Calculations on ordered In0.5Ga0.25Al0.25As0.75P0.25 (Cm, no. 8) (ε_biax = +1.2% in the (001) plane) with PBEsol yield a hole mass (harmonic mean over directions) of 0.091 m_e, an energy relative to the unstrained cell of 2.446 meV/atom and a mean in-plane stress, positive in tension of 1.311 GPa. With PET-OMAD-S+D3(BJ) (machine-learned potential), we obtain for 1T-tin diselenide (P-3m1, no. 164) (+2.4% biaxial strain in (0001), no Poisson relaxation) a lowest optical phonon at the zone centre (negative if imaginary) of 139.7 cm⁻¹. With PW91, we obtain for a free-standing 2D crystal of Mg2SiSe6S (both in-plane lattice constants changed by -0.75%) (remark: doubtful: the cells may differ in a second way, such as a distortion that only some of them made, so their differences needn't come from the stated change) an electron affinity of 5.10 eV. With PBEsol, we obtain for MgPb2S2Se (Imm2, no. 44) (ε_biax = -4.5% in the (001) plane) a lattice constant a of 3.819 Å, a lattice constant b of 5.609 Å, a lattice constant c of 12.74 Å, a density of 7.081 g/cm³, a mean distance to the nearest neighbour of 2.715 Å and a shortest distance from Mg to its first shell of neighbours of 2.572 Å. With PBE, we obtain for MnFePt6 (P4/mmm, no. 123) a density of 17.68 g/cm³, a mean distance to the nearest neighbour of 2.759 Å, a lattice constant a of 3.918 Å, a lattice constant c of 7.840 Å and a mean distance from the Pt site to its 12 nearest neighbours of 2.771 Å. With rigid-ion Morse (force field), we obtain for SrAl2TiO6 (I-42m, no. 121) (remark: doubtful: it relaxed to a cell whose proportions differ from the given one's by over 8%) a volume of 10.5 Å³/atom. Calculations on Sc2AlBiO6 (R3, no. 146) (+2% biaxial strain in (0001), no Poisson relaxation) with HSEsol yield a computed band gap of 3.85 eV. With HSE06@PBE, we obtain for ordered Mg1.5Zn0.5SiO4 (R-3m, no. 166) (+2.4% biaxial strain in (0001), no Poisson relaxation) a computed band gap of 4.90 eV. Calculations on a free-standing 2D crystal of platinum dioxide (both in-plane lattice constants changed by -0.8%) with PW91 yield an energy relative to the unstrained cell of 2.084 meV/atom and a mean in-plane stress, positive in tension of -1.470 N/m. Calculations on LaAl6 (P4/nbm, no. 125) with PBE yield a computed band gap of 0.00 eV. Calculations on ordered Mg0.375Zn0.625S (Pm, no. 6) (+2% biaxial strain in (100), no Poisson relaxation) with LDA yield a hole mass (harmonic mean over directions) of 0.500 m_e, an energy relative to the unstrained cell of 7.690 meV/atom and a mean in-plane stress, positive in tension of 3.166 GPa. Calculations on Ba2NbSnO6 (P4/mmm, no. 123) with r2SCAN (remark: doubtful) yield a density of states within about 0.2 eV of the Fermi level of 0.115 states/eV per atom. Calculations on barium zirconium sulfide (P63/mmc, no. 194) (same cell size and shape as BaZrSe3) with PBEsol yield a mean distance to the nearest neighbour of 2.760 Å and a mean distance from the S site to its 2 nearest neighbours of 2.567 Å. Calculations on phenacite-type germanium nitride (ε_biax = +1% in the (0001) plane) with PBEsol yield a lattice constant a of 8.175 Å, a lattice constant c of 3.084 Å, a density of 5.098 g/cm³, a mean distance to the nearest neighbour of 1.853 Å, a shortest distance from N to its first shell of neighbours of 1.853 Å and a longest distance from N to its first shell of neighbours of 1.870 Å. As measured, unstrained Ge3N4 (hexagonal) has a density of 5.25 g/cm³ (powder, 298 K). As measured, unstrained Ge3N4 (β, P63/m) has a = 8.028, c = 3.077 Å. With rSCAN, we obtain for CsCl-type TiRu a density of states within about 0.2 eV of the Fermi level of 0.229 states/eV per atom and a mean Fermi velocity of 7.331 10⁵ m/s. Calculations on PtCu (Pm-3m, no. 221) (under 12 GPa) with WC yield a volume of 12.7 Å³/atom. Calculations on NaFe2O3 (P-3m1, no. 164) (+0.75% [1-100] uniaxial strain) with PBE (remark: not the ground state) yield a lattice constant a of 3.084 Å, a lattice constant c of 7.880 Å, a density of 4.699 g/cm³, a mean distance to the nearest neighbour of 2.134 Å, a shortest distance from Na to its first shell of neighbours of 2.401 Å and a longest distance from Na to its first shell of neighbours of 2.409 Å. As measured, unstrained NaFe2O3 (P-3m1) has a = 3.047, c = 7.778 Å (diffraction). With PBEsol, we obtain for TaW2 (Fmmm, no. 69) (+1.2% [001] uniaxial strain) a longest distance from W to its first shell of neighbours of 2.801 Å and a mean transverse strain of -0.399 %. With HSE06@PBE, we obtain for sodium niobate (Amm2, no. 38) a computed smallest direct gap of 4.827 eV. When NaNbO3 (Pbcm) is measured, the smallest direct gap is 4.45 eV (295 K, spectroscopic ellipsometry). With PBEsol, we obtain for ThSbTe (P4/nmm, no. 129) a density of states within about 0.2 eV of the Fermi level of 0.484 states/eV per atom. Calculations on Pd5AuSn2 (Amm2, no. 38) with PBEsol yield a density of 12.49 g/cm³, a mean distance to the nearest neighbour of 2.783 Å, a lattice constant a of 4.629 Å, a lattice constant b of 5.723 Å, a lattice constant c of 9.699 Å and a mean distance from the Pd site to its 12 nearest neighbours of 2.832 Å. Calculations on anti-Ruddlesden-Popper Ba4Sb2O (I4/mmm, no. 139) with MACE-MPA-0+D3(BJ) (machine-learned potential) yield a formation energy of -1.57 eV/atom. With LAK, we obtain for Ga2Al2N3Sb (Pm, no. 6) (ε_biax = -1.5% in the (001) plane) a density of states within about 0.2 eV of the Fermi level of 0.081 states/eV per atom. Calculations on ordered Ba0.5Sr0.5HfO3 (P4/mmm, no. 123) (strained +1.5% in shear between [110] and [001]) with PBE (remark: doubtful: the result may have an error that comes from the set-up or the analysis) yield a mean electron effective mass of 0.50 m_e. With PBEsol, we obtain for a free-standing 2D crystal of BiSb3Se3Te3 (+3% in-plane uniaxial strain perpendicular to the shortest lattice vector, other dimensions fixed) (remark: doubtful) an electron affinity of 4.96 eV. With LDA, we obtain for ZrWSi4 (F222) a density of 7.376 g/cm³, a mean distance to the nearest neighbour of 2.538 Å, a lattice constant a of 4.791 Å, a lattice constant b of 8.448 Å, a lattice constant c of 8.619 Å and a mean distance from the Zr site to its 14 nearest neighbours of 2.867 Å. With PBEsol, we obtain for InGaO3 (Cm, no. 8) (ε_biax = -0.8% in the (010) plane) a computed smallest direct gap of 1.558 eV. When unstrained InGaO3 (β-Ga2O3 type, C2/m) is measured, the band gap is 3.3 eV (approximate). With PBE, we obtain for CsAgO (I4/mmm, no. 139) (ε_biax = +2% in the (001) plane) a strain normal to the (001) plane of -1.507 %. With MACE-MPA-0 (machine-learned potential), we obtain for Ti3Co3Cu2Al4 (C222, no. 21) a formation energy of -0.18 eV/atom. With PBEsol, we obtain for MnFePtPd9 (P3m1, no. 156) (same cell size and shape as MnFePtNi9) a net magnetic moment of 0.65 μB/atom. Calculations on AlBN2 (Pmm2, no. 25) (under 4.5 GPa) with optB88-vdW yield a computed band gap of 2.83 eV. Calculations on romarchite (tin monoxide) with LDA (remark: without LO-TO splitting) yield a highest zone-center phonon frequency of 473 cm-1.